First-principles data

PET-OMat-S+D3(BJ) (machine-learned potential) predicts that ordered In0.5Al0.5P0.25As0.75 (R3m, no. 160) (sheared by +3.38% between the [1-100] and [11-20] axes) (remark: without LO-TO splitting) has a highest phonon wavenumber at q = 0 (without LO–TO splitting) of 369 1/cm.
SevenNet-0 (machine-learned potential) gives NbVN2 (Pmc21) (remark: without LO-TO splitting) a highest phonon wavenumber at q = 0 (without LO–TO splitting) of 523 1/cm.
PET-OMat-S (machine-learned potential) gives Mg5Pd3Zn3Zr (Imm2, no. 44) (remark: without LO-TO splitting) a highest phonon wavenumber at q = 0 (without LO–TO splitting) of 266 1/cm.
PBEsol gives AlLa2Pb (Amm2, no. 38) (remark: without LO-TO splitting) a highest phonon wavenumber at q = 0 (without LO–TO splitting) of 236 1/cm.
LDA predicts that NiAs-type AlAs (remark: without LO-TO splitting) has a highest phonon wavenumber at q = 0 (without LO–TO splitting) of 395 1/cm. Measurements on AlAs (zinc blende, F-43m) find a highest zone-centre phonon of 363 cm⁻¹ (Raman).
r2SCAN predicts that Mg3N3Ta (Cmcm, no. 63) (remark: without LO-TO splitting) has a highest phonon wavenumber at q = 0 (without LO–TO splitting) of 860 1/cm.
HSE06 gives MnSb2 (I4/mcm, no. 140) (remark: without LO-TO splitting) a highest phonon wavenumber at q = 0 (without LO–TO splitting) of 192 1/cm.
r2SCAN predicts that ordered Hg0.5Zn0.5S0.875Se0.125 (P3m1, no. 156) (remark: without LO-TO splitting) has a highest phonon wavenumber at q = 0 (without LO–TO splitting) of 334 1/cm.